Simulation summary

Task: estimate the PBEsol result for CaLa2IrO6 (R-3).
Answer: polycrystalline shear wave velocity 2.417 km s⁻¹ and Debye temperature from elastic constants 339.4 K

Q: What does PBEsol give for CoCrF6Rb (No. 149)?
A: The bulk modulus B0 is 39 GPa.

Task: estimate the PET-MAD-S 1.6 (machine-learned potential) result for CaMgNiGa2 (P4/mmm).
Answer: cell volume per atom 20 Å³/atom

Q: What does PET-MAD-S 1.6 (machine-learned potential) give for B1 lead telluride?
A: The isotropic shear modulus μ (Hill approximation) is 19.99 GPa, the Hill Young's modulus EH is 51.13 GPa, the E − E(NiAs-type) is -32.32 meV/atom, the VRH Poisson's ratio is 0.279, the polycrystalline longitudinal elastic wave velocity vl is 2.870 km s⁻¹ and the polycrystalline shear wave velocity is 1.589 km s⁻¹.
Experimentally, it has a shear modulus of 23.1 GPa, a Young's modulus of 56 GPa (cubic, polycrystal, 293 K, isotropic average from single-crystal data), a Poisson's ratio of 0.256 (isotropic average of measured elastic constants), a longitudinal speed of sound of 2910 m/s (rock-salt, ultrasonic) and a transverse speed of sound of 1610 m/s (rock-salt, ultrasonic).

Task: estimate the AK13 result for Cd2HgSe5Zn2 (No. 160) (at the lattice parameters of Mg2HgZn2Se5).
Answer: theoretical minimum direct band gap 1.504 eV

Task: estimate the HSE06 result for MoWC2 (P-6m2) (on the lattice of NbMoC2).
Answer: bulk modulus B0 331 GPa
Measurements on Mo0.5W0.5C (alloy, P-6m2) find a bulk modulus of 399.9 GPa (in situ high-pressure XRD).

Q: What does HSE06 give for InPt3 (No. 139) (uniaxial strain ∥ [110]: +0.8%)?
A: The theoretical energy band gap is 0.0 eV.
Experimentally, unstrained InPt3 (Cu3Au type, Pm-3m) has a band gap of 0 eV (a metal, no gap).

Q: What does vdW-DF-C09 give for wolframite-type scandium tantalate (No. 13) (uniaxial strain ∥ [010]: -2.4%)?
A: The theoretical minimum direct band gap is 3.993 eV.

Q: What does r²SCAN give for CaCo4Mg (No. 216)?
A: The magnetic moment per atom is 1.0 Bohr magnetons per atom.

Task: estimate the r²SCAN result for face-centered cubic gold.
Answer: a 4.127 angstrom, density ρ 18.61 g/cm3, average distance from each atom to its closest neighbor 2.918 angstrom, smallest first-neighbour distance of gold 2.918 angstrom and d_max from Au to its first coordination shell 2.918 angstrom
In experiments on it, a = 4.07 Å (face-centered cubic, 293 K, printed as angstrom, possibly old kX scale) and the density is 19.3 g/cm³ (native gold).

Task: estimate the PET-OMAD-S (machine-learned potential) result for Al2IrMg4Pt (No. 187) (+2% biaxial strain parallel to (0001)).
Answer: cell volume per atom 18 Å³/atom

Q: What does v2-sregTM give for vanadium monoselenide (VSe) (No. 194) (remark: not the ground state)?
A: The mean density of states in a window of roughly ±0.2 eV centred on EF is 0.384 states/eV per atom, the average band velocity magnitude at EF is 2.856 10⁵ m/s, the DOS spin polarization near EF is 9.86 % and the maximum local spin moment is 2.479 μ_B.